Hf2N2Se (P-3m1), (10-11) surface, 8.4 Å film
functional: DFT-r2SCAN
work function: 3.25 eV

CoNi (R-3m), (10-10) surface, 5.6 Å film
functional: DFT-PBEsol
mean distance to the nearest neighbour: 2.383 Å
distance between the film's outermost nuclei: 4.750 Å
shortest distance between two atoms: 2.337 Å

Si2Tc2Th (I4/mmm), neutral technetium vacancy, +1.6% biaxial strain in the (001) plane of the ordered structure, 25-atom supercell
functional: DFT-r2SCAN
density of states within about 0.4 eV of the Fermi level: 0.792 states/eV per atom

cuprite (Cu2O)
functional: revPBE+D3(BJ)
theoretical widest gap near the Fermi level: 0.552 eV
theoretical gap between filled and empty levels: 0.552 eV
experiment: band gap = 2.17 eV (cuprite)

MgHgSe2 (P3m1), (11-20) surface, 4.3 Å film
functional: HSE06@PBE
theoretical band gap: 3.03 eV

Cd2MgS4Zn (11-20) (P3m1), slab thickness = 10.0 Å
functional: DFT-PBE
electron affinity: 3.85 eV

NaSb (P21/c), neutral O interstitial, 32-atom cell
functional: DFT-PBE
theoretical widest gap near the Fermi level: 0.482 eV
theoretical gap between filled and empty levels: 0.482 eV
experiment: undoped NaSb (P21/c): band gap = 0.82 eV

GeSi13 (R3m), neutral silicon vacancy (site 9 of 13), 42-site supercell, μ_Si at the Si-rich limit
functional: WC
remark: doubtful: it includes the strain energy of another functional's geometry
formation energy: 3.38 eV

ZrTi2N3 (P-3m1), neutral H interstitial, 24-atom cell, from the pure elements
functional: MACE-MPA-0 (machine-learned potential)
formation energy: 1.29 eV

ordered GaSe0.5S0.5 (P3m1), nanosheet, 2 layers thick
functional: r2SCAN+D3(BJ)
electron effective mass: 0.44 m_e

cubic perovskite BaO3Ru (Pm-3m)
functional: DFT-r2SCAN
volume: 13.0 Å³/atom
experiment: BaO3Ru (R-3m): volume = 13.78 Å³/atom (diffraction)

ZrTiSe4 (P2/m), sheet, 1 layer
functional: PET-OMAD-S (machine-learned potential)
remark: doubtful: it includes the strain energy of another functional's geometry
formation energy: -1.20 eV/atom

Bi2Sb4Se6Te3, P substituting for Se (next to 3 Sb) in a sheet, 1 in 12
functional: DFT (LDA)
theoretical widest gap near the Fermi level: 0.730 eV
theoretical gap between filled and empty levels: 0.000 eV

K2O4W (C2/m), neutral potassium vacancy (site 2 of 2), 28-atom simulation cell
functional: DFT-r2SCAN
mean outward shift of the defect site's first shell of neighbours: 0.085 Å
largest shift of a host atom: 0.265 Å

ordered In0.25Ga0.75As (P3m1), phosphorus substitutional on arsenic (site 7 of 8), substituted fraction x = 1/24
functional: DFT-PBEsol
theoretical gap between filled and empty levels: 0.000 eV

CN2Ta6 (P312)
functional: DFT (LDA)
lattice constant a: 5.273 Å
lattice constant c: 4.883 Å

TaNbV2O10 (Pm)
functional: DFT-PBE
formation energy: -2.45 eV/atom

InN2Y (Imm2), cadmium substitutional on yttrium (site 3 of 4), substituted fraction x = 1/8
functional: SevenNet-0 (machine-learned potential)
substitution energy: 3.97 eV

GaTe (R3m), nanosheet, 2 layers thick
functional: HSE06@PBE
remark: doubtful
electron affinity: 3.77 eV

Ba2S6ScTa (11-20) (R-3), slab thickness = 7.1 Å
functional: DFT-PBE
ionization potential: 5.96 eV

InGaScAlO6 (R3)
functional: DFT-PBE
hole mass (harmonic mean over directions): 1.645 m_e

AsMo (P63/mmc), neutral nitrogen in an interstitial position, 32-atom simulation cell
functional: DFT-PBEsol
largest shift of a host atom: 0.417 Å

MoSe2 (P21/m), nanosheet, thickness 1 layer
functional: r2SCAN+rVV10
remark: doubtful: it includes the strain energy of another functional's geometry
formation energy: -0.57 eV/atom

ZrSnSi2O8 (Immm)
functional: SevenNet-l3i5 (machine-learned potential)
bulk modulus: 228 GPa

Al3InGa2N6 (P1), Fe substituting for Al (site 2 of 3), 1 in 9
functional: PET-OMat-S (machine-learned potential)
substitution energy: 4.02 eV

ordered Hf0.5Ti0.5N (11-20) (P-6m2), slab thickness = 9.1 Å
functional: DFT-PBE
theoretical band gap: 0.00 eV

AsTl, slab model of the (110) surface, ~9 Å thick
functional: PBE+D3(BJ)
ionization potential: 4.66 eV

GeSi3Ti3W (Pm), neutral germanium-on-tungsten antisite defect, relative to the pure elements, supercell of 32 atoms
functional: DFT-PBE
formation energy: 1.00 eV

ordered CdSe0.2Te0.8 (Cm), aluminum substitutional on cadmium (site 3 of 5), substituted fraction x = 1/15
functional: PBE+D3
theoretical widest gap near the Fermi level: 0.329 eV
theoretical gap between filled and empty levels: 0.000 eV
experiment: undoped CdSe0.2Te0.8 (alloy, F-43m): band gap = 1.43 eV (photoluminescence)

BrClN2Ti2, nanosheet
functional: DFT-PBE
remark: doubtful
electron affinity: 5.61 eV

Mg6O7Zn (C2/m), antimony substitutional on magnesium (site 3 of 3), substituted fraction x = 1/18
functional: DFT-r2SCAN
lattice constant a: 9.939 Å
lattice constant b: 3.004 Å
lattice constant c: 9.176 Å
mean distance from the doped site to its 6 nearest neighbours: 2.340 Å
change in volume per atom: 4.622 %

GaAlS3 (C2/m), (001) surface, 13.8 Å film
functional: DFT-PBE
surface energy: 0.57 J/m2